crystal & symmetry & theory & remark & total magnetic moment per atom [Bohr magnetons per atom] & experimental value \\
\hline
Rb$_2$LiScCl$_6$ & Fm$\bar{3}$m, no. 225 & r²SCAN+rVV10 & - & 0.0 & - \\
Ba$_3$Sc(BO$_3$)$_3$ & R$\bar{3}$, no. 148 & DFT-r2SCAN & - & 0.0 & - \\
1:2 ordered perovskite Ba$_3$CoNb$_2$O$_9$ & - & DFT-r2SCAN & - & 0.0 & saturation moment per atom = 0.1 μB (powder, in a saturating field, 0.5 K, SQUID magnetometry) \\
RhNb$_{15}$N$_{16}$ & Fmm2, no. 42 & DFT-r2SCAN & the magnetic order is undecided & 0.0 & - \\
NdTa$_2$N$_4$ & Pnma, no. 62 & DFT-r2SCAN & 4f moments left out & 0.0 & - \\
FeZn$_{15}$Sn$_{16}$Sb$_{16}$As$_{16}$ & P1, no. 1 & r²SCAN+rVV10 & - & 0.0 & - \\
Ag$_{16}$Mg$_8$Ga$_7$AlF$_{56}$ & C2/m, no. 12 & DFT-r2SCAN & - & 0.0 & - \\
In$_{17}$NbSe$_{27}$ & P1, no. 1 & r²SCAN+rVV10 & - & 0.0 & - \\
Y$_2$FeCrO$_6$ & P2$_1$/c, no. 14 & r²SCAN+rVV10 & - & 0.2 & - \\
Ni$_{15}$CoSi$_8$O$_{32}$ & C2/m, no. 12 & r²SCAN+U & - & 0.0 & - \\
hexagonal ZrO & - & DFT-r2SCAN & - & 0.0 & - \\
Ga$_2$Si$_2$O$_7$ & P2$_1$/c, no. 14 & r²SCAN0 & - & 0.0 & - \\
CaMgS$_2$ & R$\bar{3}$m, no. 166 & DFT-r2SCAN & - & 0.0 & - \\
KHoTe$_2$ & R$\bar{3}$m, no. 166 & r²SCAN+rVV10 & 4f moments left out & 0.0 & - \\
Lu$_6$N$_5$ & C2/m, no. 12 & DFT-r2SCAN & - & 0.0 & - \\
Cr$_2$AlC MAX phase & P6$_3$/mmc, no. 194 & DFT (LDA) & - & 0.0 & - \\
Mg$_2$Cu$_3$Si & P6$_3$/mmc, no. 194 & DFT-r2SCAN & - & 0.0 & - \\
NbRu$_6$Ga$_5$ & Cmmm, no. 65 & DFT-r2SCAN & - & 0.0 & - \\
LuNi$_2$ Laves phase & Fd$\bar{3}$m, no. 227 & DFT-r2SCAN & - & 0.0 & - \\
Ba$_2$SrTi$_2$O$_7$ & I4/mmm, no. 139 & r²SCAN+rVV10 & - & 0.0 & - \\
Ag$_3$AuCd & Cm, no. 8 & DFT-r2SCAN & - & 0.0 & - \\
CoTi$_2$O$_5$ & Cmcm, no. 63 & r²SCAN+U & - & 0.0 & - \\
Ba24VSi7O40 & I-4m2 & r²SCAN0 & the magnetic order is undecided & 0.0 & - \\
BiGa26N27 & Fm-3m & r²SCANh & - & 0.0 & - \\